Compound  Space group  Case  Method  Remark  Result  measured
rhombohedral lithium tantalum niobium oxide (Li₂TaNbO₆)  R-3  +1% (0001) biaxial strain  HSE06@PBE  -  calculated lowest direct bandgap 4.792 eV  -
wurtzite GaN  P63mc  +1.5% biaxial strain in the (11-20) plane  DFT (PBEsol)  -  volume 11.8 Å3/atom  unstrained GaN (P63mc): volume = 11.52 Å³/atom (diffraction)
tetragonal ordered CdS₀.₅Se₀.₅  P4/nmm  -  DFT-LDA  doubtful: it includes the strain energy of another functional's geometry  enthalpy of formation -0.51 eV atom⁻¹  -
rhombohedral Hg1 S1 Te1 Zn1  R3m  -  PET-OMat-S (machine-learned potential)  without LO-TO splitting  maximum zone-center phonon frequency (no LO-TO splitting) 286 cm⁻¹  -
demicheleite-(Cl) (BiSCl)  Pnma  -  DFT-LDA  -  average electron effective mass 0.94 mₑ  -
titanium fluoride (TiF₃)  -  sheet, under an in-plane biaxial strain of +1%  r2SCAN meta-GGA  -  valence band maximum below the vacuum level 5.29 eV  -
orthorhombic hafnium tin oxide (HfSnO₄)  Cmmm  uniaxially strained by +1% along [001], zero transverse strain  PET-OMat-S (machine-learned potential)  -  softest optical mode frequency at q = 0 (negative if unstable) 86.51 cm⁻¹  -
rock-salt NaCl  Fm-3m  under 1 GPa pressure  r2SCAN meta-GGA  -  lattice constant a 5.525 Å; volumetric mass density 2.302 g/cm3; average nearest-neighbor distance 2.762 Å; shortest center-to-vertex distance in the Na coordination polyhedron 2.762 Å; longest Na–neighbour distance in the first coordination sphere 2.762 Å; volume strain εV -3.248 %  NaCl (Fm-3m) at ambient pressure: a = 5.6 Å (single crystal); NaCl (halite, Fm-3m) at ambient pressure: density = 2.17 g/cm³ (298 K)
cubic MgYAuPb intermetallic  F-43m  +2% (001) biaxial strain  SevenNet-0 (machine-learned potential)  -  softest optical mode frequency at q = 0 (negative if unstable) 45.52 cm⁻¹  -
GaNbSe4  P2/m  -  PBE+D3(BJ)  -  average DOS within approximately ±0.2 eV of the Fermi level 0.346 states/eV per atom  -
monoclinic ZrO₂  P2₁/c  +2% (001) biaxial strain  DFT (PBEsol)  -  longest O–neighbour distance in the first coordination sphere 2.291 Å; out-of-plane strain normal to (001) -1.771 %  -
orthorhombic ordered Hf₀.₅Zr₀.₅O₂  Cmmm  -  DFT (PBEsol)  -  lattice constant a 6.827 Å; unit cell dimension b 6.842 Å; lattice parameter c 3.220 Å; volumetric mass density 7.368 g/cm3; average nearest-neighbor distance 2.080 Å; shortest center-to-vertex distance in the Hf coordination polyhedron 2.074 Å  -
rhombohedral ordered InP₀.₁₂₅As₀.₈₇₅  R3  -  PET-OMat-S+D3(BJ) (machine-learned potential)  -  C44 25.99 GPa; Poisson's ratio (Hill) 0.299; theoretical Vickers hardness (Hv, empirical model) 3.831 GPa; longitudinal acoustic velocity (polycrystalline average) 3.836 km/s; polycrystalline shear wave velocity 2.055 km/s; Debye temperature from elastic constants 232.3 K  -
hexagonal ordered MnSe₀.₅Te₀.₅  P-6m2  +1% (11-20) biaxial strain  BLYP  -  maximum spin magnetic moment on a single atom 3.944 Bohr magnetons  -
monoclinic Ge1 Si2  C2/m  uniaxial strain ε = +2.4% along [100]  PBE0  -  calculated lowest direct bandgap 2.232 eV  -
BaZrO3  P4mm  at 8 GPa  DFT (PBEsol)  doubtful; without LO-TO splitting  maximum zone-center phonon frequency (no LO-TO splitting) 561 cm⁻¹  BaZrO3 (cubic perovskite, Pm-3m) at ambient pressure: highest zone-centre phonon = 520 cm⁻¹ (ceramic, IR spectroscopy)
trigonal manganese tungsten antimonide (MnWSb₂)  P-3m1  -  DFT (PBE)  doubtful  near-EF spin polarization -53.00 %  -
trigonal Mo1 S1 Se3 W1  P3m1  -2% (0001) biaxial strain  PBE+D3(BJ)  -  volume 18.5 Å3/atom  -
orthorhombic NiCu₃ intermetallic  Cmmm  +2.4% (100) biaxial strain  PET-OMat-S (machine-learned potential)  -  volume 11.8 Å3/atom  -
rhombohedral lead silicide (Pb₃Si)  R3m  -  MACE-MPA-0 (machine-learned potential)  without LO-TO splitting  maximum zone-center phonon frequency (no LO-TO splitting) 259 cm⁻¹  -
orthorhombic Mg1 O4 Si1 Zn1  Imma  -  rigid-ion Morse (force field)  -  incompressibility 189 GPa  -
monoclinic MnFe₅ intermetallic  P2/m  (010) biaxial strain, ε∥ = +1%, ε⊥ = 0  DFT (PBEsol)  -  average DOS within approximately ±0.2 eV of the Fermi level 1.036 states/eV per atom; near-EF spin polarization 46.86 %; maximum spin magnetic moment on a single atom 2.261 Bohr magnetons; strain-induced change in total energy 3.424 meV atom⁻¹; mean in-plane stress σ∥ (positive = tensile) 5.088 GPa  -
β-Sn  I4₁/amd  +3% (001) biaxial strain  TPSS  doubtful  strain-induced change in total energy 14.87 meV atom⁻¹  -
iron selenide (FeSe)  -  sheet  SevenNet-0 (machine-learned potential)  without LO-TO splitting  maximum zone-center phonon frequency (no LO-TO splitting) 291 cm⁻¹  -
rhombohedral Cd1 S4 Se1 Zn4  R3m  +0.75% (0001) biaxial strain  DFT (PBEsol)  -  volume 21.1 Å3/atom  -
monoclinic strontium scandium tantalum oxide (Sr₂ScTaO₆)  C2/c  +1.5% (001) biaxial strain  MACE-MPA-0 (machine-learned potential)  without LO-TO splitting  maximum zone-center phonon frequency (no LO-TO splitting) 776 cm⁻¹  -
Cu  Fm-3m  +0.8% biaxial strain in the (001) plane  DFT (PBE)  -  volumetric mass density 8.708 g/cm3; average nearest-neighbor distance 2.570 Å; shortest center-to-vertex distance in the Cu coordination polyhedron 2.570 Å; longest Cu–neighbour distance in the first coordination sphere 2.595 Å  unstrained Cu (cubic, Fm-3m): density = 8.93 g/cm³ (298 K)
trigonal cadmium copper oxide (CdCu₂O₃)  P3m1  (0001) biaxial strain, ε∥ = +1.6%, ε⊥ = 0  DFT (PBEsol)  -  net magnetization 0.10 μB per atom  -
IrSi2  Fm-3m  -1.2% uniaxial strain along [001]  optB88-vdW  -  softest optical mode frequency at q = 0 (negative if unstable) 237.7 cm⁻¹  -
GeSiO4  P321  -  r2SCAN meta-GGA  -  enthalpy of formation -2.39 eV atom⁻¹  -
trigonal Re1 S3 Se1 Ti1  P3m1  -  PBE+D3(BJ)  -  volume 18.0 Å3/atom  -
Al3NAs2  P3m1  -  PBE+D2  -  enthalpy of formation -0.44 eV atom⁻¹  -